First-principles data

Formula	Symmetry	System	Method	Remark	Result	measured
monoclinic BeZn6S4Te3	Cm, no. 8	Cu replacing Zn (site 3 of 6), 1 of 12 replaced	M05-2X	-	theoretical widest gap near the Fermi level 2.204 eV; theoretical gap between filled and empty levels 0.000 eV	-
monoclinic In2AlPSb2	Cm, no. 8	-	r2SCAN meta-GGA	-	theoretical widest gap near the Fermi level 0.560 eV; theoretical gap between filled and empty levels 0.560 eV	-
trigonal HgZn2Se2Te	P3m1, no. 156	neutral Te vacancy, 24-site supercell, all Δμ = 0 relative to the elemental phases	r2SCAN+D3(BJ)+SOC	doubtful: it includes the strain energy of another functional's geometry	defect formation energy 1.97 eV	-
α-FeSi2	-	As replacing Si, 1 of 16 replaced	DFT-LDA	doubtful: it includes the strain energy of another functional's geometry	substitution energy 1.26 eV	-
trigonal Ga3Al5N7P	P3m1, no. 156	Cd replacing Al (site 1 of 5), 1 of 15 replaced	r2SCAN meta-GGA	doubtful	net spin moment of the cell 0.120 μB; largest spin moment on one atom 0.026 μB	-
cubic ZrNiCuAl	F-43m, no. 216	(1 1 0) slab, t_film = 8.6 Å	HSE06 hybrid DFT	-	density of states within about 0.2 eV of the Fermi level 0.454 states/eV per atom	-
hexagonal Nb4B2SnGe	P-6m2, no. 187	-	GGA-PBEsol	-	energy of formation -0.53 eV per atom	-
rhombohedral Pb4S2SeTe	R-3m, no. 166	-	SOGGA	doubtful	hole mass (harmonic mean over directions) 0.118 m_e	-
LaPdPb	P-62m	(10-10) surface, 20.1 Å film	HSE06 hybrid DFT	-	theoretical band gap 0.00 eV	-
Pb3CdSn2S6	P-1	-	HSE06 hybrid DFT	-	theoretical widest gap near the Fermi level 0.678 eV; theoretical gap between filled and empty levels 0.678 eV	-
orthorhombic Ba6Au3AsP2	Immm, no. 71	-	SOGGA11	-	theoretical band gap 0.68 eV	-
D019 Ti3Al	-	Pd replacing Al, 1 of 6 replaced	HSE06 hybrid DFT	-	theoretical gap between filled and empty levels 0.000 eV	-
tetragonal HfZrSn2S8	I-4m2, no. 119	(1 0 0) slab, t_film = 8.3 Å	HSE06 hybrid DFT	-	mean distance to the nearest neighbour 2.439 Å; distance between the film's outermost nuclei 7.494 Å; shortest distance between two atoms 2.375 Å	-
Sc3Ga3Al2N8	Cmm2	neutral Ga vacancy (site 2 of 2), 32-atom cell	HSE06 hybrid DFT	doubtful	theoretical widest gap near the Fermi level 0.914 eV	-
monoclinic MgPb3S3Se	Cm, no. 8	(0 1 0) slab, t_film = 4.1 Å	r2SCAN+rVV10	-	theoretical smallest direct gap 2.571 eV	-
trigonal SrAu2AgZn2	P-3m1, no. 164	(10-10) slab, t_film = 15.4 Å	optB88-vdW	-	work function 3.97 eV	-
tetragonal Zr2Sn	I4/mcm, no. 140	(1 0 1) slab, t_film = 4.4 Å	GGA-PBEsol	-	work function 4.03 eV	-
orthorhombic TiCoAl4	Amm2, no. 38	-	HISS	-	density of states within about 0.4 eV of the Fermi level 0.366 states/eV per atom	-
rhombohedral Pd2Te3	R-3c, no. 167	(10-11) slab, t_film = 8.6 Å	MGGAC	-	work function 5.16 eV	-
orthorhombic TaPtTe5	Cmcm, no. 63	2D slab, 1 monolayer	DFT-LDA	-	density of states within about 0.2 eV of the Fermi level 0.281 states/eV per atom	-
Pb4CdTe5	C2/m	-	GGA-PBEsol	-	lattice constant a 7.796 Å; lattice constant b 4.497 Å; lattice constant c 18.48 Å	-
trigonal Na2ThP2	P-3m1, no. 164	(11-20) slab, t_film = 10.9 Å	HSEsol	-	ionization potential 4.11 eV	-
Ni3Sb2As2	P21/c	(010) surface, 9.5 Å film	HSE06 hybrid DFT	-	density of states within about 0.2 eV of the Fermi level 0.383 states/eV per atom	-
tetragonal MgY4In3	I4/mmm, no. 139	(1 0 0) slab, t_film = 5.2 Å	GGA-PBEsol	-	density of states within about 0.2 eV of the Fermi level 1.288 states/eV per atom	-
MgYPd5P2	P4/mmm	neutral O interstitial, 36-atom cell	TM	-	density of states within about 0.4 eV of the Fermi level 0.297 states/eV per atom	-
CaPtPdGa5	Imm2	(100) surface, 9.8 Å film	GGA-PBEsol	-	surface energy 1.07 J/m²	-
orthorhombic FeCo2Al8	Immm, no. 71	-	r2SCAN meta-GGA	not the ground state	lattice constant a 3.936 Å; lattice constant b 7.058 Å; lattice constant c 10.69 Å	-
Ti4AlN3	P63/mmc	Cr substituting for Al, 25% Cr	HSE06 hybrid DFT	-	theoretical gap between filled and empty levels 0.000 eV; net spin moment of the cell 3 μB; largest spin moment on one atom 3.478 μB	-
tetragonal ordered Rb2S0.5Se0.5	P4/mmm, no. 123	(1 0 1) slab, t_film = 18.0 Å	HSE06 hybrid DFT	-	surface energy 0.15 J/m²	-
CaSnO3	R-3	Bi substituting for Sn, 1 in 8	r2SCAN meta-GGA	-	lattice constant a 5.547 Å; lattice constant c 15.29 Å; mean distance from the doped site to its 6 nearest neighbours 2.240 Å; change in volume per atom 1.601 %	-
monoclinic Fe4ZnGa	C2/m, no. 12	(0 1 0) slab, t_film = 6.0 Å	optB88-vdW	-	net moment 1.63 μB per atom	-
epsilon-InSe	P-6m2, no. 187	Te replacing Se (site 1 of 2), 1 of 16 replaced	r2SCAN+D3(BJ)	-	theoretical widest gap near the Fermi level 0.822 eV; theoretical gap between filled and empty levels 0.822 eV	undoped InSe (P-6m2): band gap = 1.31 eV (4 K, near-band-edge photoluminescence peak)